PbCdSSe (P3m1) (-0.5% uniaxial strain along [11-20]) was studied in DFT (PBE), where its V/N equals 25.4 Å3/atom.
Experimentally, AlSb (F-43m) has a shear modulus of 31.9 GPa and a Young's modulus of 83 GPa (polycrystal, 298 K). Within revPBE, wurtzite AlSb (P63mc) is found to have a Hill shear modulus of 28.31 GPa, a VRH-averaged elastic modulus E of 70.76 GPa, an elastic modulus C$_{11}$ of 88.77 GPa, an elastic modulus C$_{12}$ of 30.48 GPa and an elastic modulus C$_{13}$ of 21.12 GPa.